| Crystal | Symmetry | Case | Method | Result | measured |
|---|---|---|---|---|---|
| Nb2MoRu | P4/mmm | - | MACE-MPA-0 (machine-learned potential) | softest optical mode frequency at q = 0 (negative if unstable) 128.5 cm⁻¹ | - |
| PbHg2S3 | Cc | - | r2SCAN | effective mass of electrons 0.32 mₑ | - |
| rock-salt NbC | - | - | PBEsol | density of electronic states g(E) within roughly 0.2 eV on either side of the Fermi level 0.359 states/eV per atom; average band velocity magnitude at EF 8.190 10⁵ m/s; Voigt–Reuss–Hill shear modulus 212.9 GPa; VRH Young's modulus 523.3 GPa; elastic stiffness c11 716.8 GPa; elastic stiffness c12 124.2 GPa | shear modulus 198 GPa (room-temperature experiment of Brown et al. 1966), Young's modulus 580 GPa, C11 620 GPa (rock salt, single crystal), C12 200 GPa (rock salt, single crystal) |
| Lu2CoCuO6 | R-3 | on the lattice of La2CoCuO6 | v2-sregTM | net magnetic moment μ 0.2 Bohr magnetons per atom | - |